Computed values

Compound & Symmetry & Case & Functional & Volume [Å³/atom] & measured \\
\hline
GaAl4P4As & R3m & at 4 GPa & PET-OMat-S (machine-learned potential) & 20.4 & - \\
fcc nickel & - & - & DFT (LDA) & 10.0 & volume = 10.94 Å³/atom (293 K, diffraction) \\
Al2PAs & R3m & -3% biaxial strain in the (0001) plane & DFT-PBE & 21.2 & - \\
Ca4CI4 & I4/mmm & - & DFT-PBEsol & 28.3 & - \\
WCoGe2Si2 & P4/mmm & - & DFT-PBEsol & 13.4 & - \\
L12 Fe3Ga & - & +0.75% (001) biaxial strain & DFT-PBEsol & 11.9 & unstrained Fe3Ga (Pm-3m): volume = 12.67 Å³/atom (diffraction) \\
LuTeF & R-3m & - & WC & 22.6 & - \\
RuAsP & Pmn2_1 & ε_[001] = -0.75%, uniaxial & DFT-PBE & 15.9 & - \\
LaYO2F2 & R3m & - & DFT-PBEsol & 14.2 & - \\
SrC2N2S2 & C2/c & -2% (001) biaxial strain & PET-OMAD-S (machine-learned potential) & 18.1 & unstrained SrC2N2S2 (C2/c): volume = 19.12 Å³/atom (diffraction) \\
cubic barium zirconate & - & ε_[111] = +2.4%, uniaxial & revPBE & 15.5 & unstrained BaZrO3 (Pm-3m): volume = 14.73 Å³/atom (diffraction) \\
Y2GeSiO7 & Cm & -0.75% (010) biaxial strain & DFT-PBE & 13.8 & - \\